First-principles data

- strontium calcium indium nitride (Sr₂CaInN) [P4/mmm]: HSE06 volume 28 Å3/atom
- Ag-Cu-Al compound AgCu₄Al₃ [P3m1]: MACE-MPA-0 (machine-learned potential) volume 14 Å3/atom
- sodium indium lead oxide (NaInPbO₄) [I4̄]: PBEsol volume 19 Å3/atom
- beryllium zinc sulfide (BeZnS₂) [P3m1], uniaxial strain ∥ [11̄00]: -1%: PBEsol volume 17 Å3/atom
- lutetium lithium fluoride (LuLi₅F₈) [I4̄m2]: PBEsol volume 10 Å3/atom
- indium gallium aluminum phosphide (In₃GaAlP₅) [Imm2]: PET-OMAD-S (machine-learned potential) volume 23 Å3/atom
- Hf-V-Al compound HfV₂Al₄ [I4/mmm]: HSE03+SOC volume 16 Å3/atom
- Sc-Hf-Cu compound Sc₂HfCu [P4/mmm], uniaxial strain ∥ [001]: -1%: HSE12s+SOC volume 21 Å3/atom
- Hf₂ZrSiO₈ [I4̄]: PBEsol volume 11 Å3/atom
- FrLuSe2 [R-3m]: r2SCAN volume 32 Å3/atom
- ordered TiSi₀.₅Ge₀.₅ [Pm]: PET-MAD-S 1.6 (machine-learned potential) volume 15 Å3/atom
- Al2GaB2P5 [Cm]: PBEsol volume 16 Å3/atom
- ordered Cs₁.₅Rb₀.₅Se [P4̄m2], P = 0.5 GPa: r2SCAN+D3(BJ)-ATM volume 46 Å3/atom
- BaP [Immm]: r2SCAN volume 35 Å3/atom
- Be3ZnO4 [I-42m]: r2SCAN volume 8 Å3/atom
- In₂Al₄P₃Bi₃ [P3m1]: MACE-MPA-0 (machine-learned potential) (remark: doubtful: it relaxed to a cell whose proportions differ from the given one's by over 8%) volume 28 Å3/atom
- PdNi3Ge2 [P4mm]: r2SCAN volume 13 Å3/atom
- barium strontium iron oxide (BaSr₂FeO₅) [Immm]: WC (remark: doubtful) volume 14 Å3/atom
- Zn2Si [Fm-3m]: HISS volume 17 Å3/atom
- Sc₂Cu₂S₂TeSe [Cm]: r2SCAN+SOC volume 21 Å3/atom
- titanium chromium nitride (TiCrN₂) [C2/m]: r2SCAN+rVV10 volume 9 Å3/atom
- Sc-Ru-Ga compound ScRuGa [P6̄2m]: r2SCAN volume 16 Å3/atom
- Mo-Co compound MoCo₂ [Cmcm], P = 10 GPa: PBEsol volume 11 Å3/atom
- CdZn₃Hg₂S₅Se [Cm], biaxially strained by +2.4% in the (001) plane: Stillinger-Weber (force field) volume 23 Å3/atom
- Cr-Al compound CrAl [Pm3̄m]: MACE-MPA-0 (machine-learned potential) (remark: not the ground state) volume 14 Å3/atom
- lanthanum iron germanide (LaFeGe₃) [I4mm]: r2SCAN+SOC volume 19 Å3/atom; vs experiment: volume 19.01 Å³/atom (295 K, diffraction)
- BaMg2P2 [I4/mmm]: r2SCAN volume 24 Å3/atom
- Fe-Ru-In compound Fe₂RuIn₃ [P4/mmm]: HSEsol (remark: doubtful: the cell isn't fully relaxed) volume 17 Å3/atom
- indium aluminum phosphide (InAl₂P₃) [I4̄m2], P = 8 GPa: PBEsol volume 20 Å3/atom
- BeCdGe₂Sb₄ [I4̄]: SevenNet-0 (machine-learned potential) volume 30 Å3/atom
- γ-TiAl, uniaxial strain ∥ [001]: -3%: LDA volume 15 Å3/atom
- calcium silver arsenide (Ca₂AgAs) [Fm3̄m]: PET-MAD-S 1.6 (machine-learned potential) volume 24 Å3/atom